Calculated properties

optB86b-vdW run on VOCl in Pmmn finished: formation energy = -2.0 eV/atom [experiment: formation enthalpy -607 kJ/mol (298.15 K)]
r2SCAN+rVV10 run on geikielite (MgTiO3) finished: formation energy = -3.3 eV/atom [experiment: formation enthalpy -1570 kJ/mol (298 K, Kubaschewski's thermochemical tables)]
LDA run on jamesonite Pb4FeSb6S14 finished: formation energy = -0.4 eV/atom
RPBE run on CaGeO3 perovskite in Pnma finished: formation energy = -2.0 eV/atom [experiment: CaGeO3 (P-1): formation enthalpy -1280 kJ/mol (298 K, thermochemical tables)]
SCAN run on Nowotny–Juza LiCdP finished: formation energy = -0.6 eV/atom
revPBE run on K3CdB5O10 in No. 14 (remark: it relaxed far from the starting structure) finished: formation energy = -2.1 eV/atom
HSEsol run on PbBrF in P4/nmm finished: formation energy = -1.7 eV/atom
MACE-MPA-0 (a learned potential that was trained on PBE), at its own relaxed structure and not DFT's run on Magnéli phase Ti4O7 finished: formation energy = -2.9 eV/atom [experiment: formation enthalpy -3389.6 kJ/mol (298 K)]
PBE run on Ca2Ge in No. 62 finished: formation energy = -0.6 eV/atom
r2SCAN+D4 run on Sc5Ga3 in P63/mcm finished: formation energy = -0.6 eV/atom [experiment: formation enthalpy -475 kJ/mol, or -0.616 eV per atom (give or take 0.021, by high-temperature direct synthesis calorimetry)]
PBEsol run on PbB4O7 in No. 31 finished: formation energy = -2.3 eV/atom [experiment: formation enthalpy -2858 kJ/mol (298 K)]
vdW-DF-cx run on CsYHgSe3 in No. 63 finished: formation energy = -1.3 eV/atom
BEEF-vdW run on SrGe2 in P-3m1 finished: formation energy = -0.5 eV/atom
LDA run on RbCuZrSe3 in No. 63 finished: formation energy = -1.2 eV/atom
MS2 run on Y2Fe14B in No. 136 finished: formation energy = 0.0 eV/atom
optB88-vdW run on CsLu7S11 in Cmce finished: formation energy = -2.2 eV/atom
r2SCAN+rVV10, corrected for spin-orbit coupling run on LaTe3 in No. 63 finished: formation energy = -1.3 eV/atom
r2SCAN+D3 run on K2Mg(CO3)2 in No. 166 finished: formation energy = -2.1 eV/atom
BEEF-vdW run on rock salt SnTe finished: formation energy = -0.3 eV/atom [experiment: formation enthalpy -60.7 kJ/mol (298 K)]
r2SCAN+D3 run on L12 FeNi3 in Pm-3m finished: formation energy = -0.1 eV/atom
LAK run on ε-Cu3Sn in Cmcm finished: formation energy = 0.1 eV/atom [experiment: Cu3Sn (ε): formation enthalpy -0.081 eV/atom (298 K)]
PBE0 run on Li2SO4·H2O in P21 finished: formation energy = -1.7 eV/atom [experiment: formation enthalpy -1730 kJ/mol for Li2SO4(H2O), or -1.793 eV/atom (monoclinic, 298 K)]
vdW-DF2 run on Zr5Pb3 in No. 193 finished: formation energy = -0.1 eV/atom [experiment: formation enthalpy -404.8 kJ/mol, or -0.5244 eV/atom (high-temperature direct synthesis calorimetry)]
optB88-vdW run on LaAl in No. 63 finished: formation energy = -0.4 eV/atom
rVV10 run on rhombohedral Zn2GeO4 finished: formation energy = -1.7 eV/atom
PBE0 run on CsCl-type HfRh finished: formation energy = -1.0 eV/atom [experiment: formation enthalpy -192 kJ/mol (give or take 0.023)]
r2SCAN+rVV10 run on Li2In2GeS6 in Cc finished: formation energy = -0.9 eV/atom
SCAN run on Cr5B3 in No. 140 finished: formation energy = -0.2 eV/atom [experiment: formation enthalpy -248.9 kJ/mol (tetragonal, 298 K)]
PBEsol run on B33 ZrNi in Cmcm finished: formation energy = -0.5 eV/atom [experiment: formation enthalpy -101 kJ/mol (298 K, direct synthesis calorimetry)]
optB86b-vdW run on IrSn2 in No. 225 finished: formation energy = -0.3 eV/atom
HSE06, corrected for spin-orbit coupling run on ordoñezite (ZnSb2O6) finished: formation energy = -1.4 eV/atom
LAK run on ceria (CeO2) in No. 225 finished: formation energy = -3.7 eV/atom [experiment: formation enthalpy -1090 kJ/mol (powder, calorimetry)]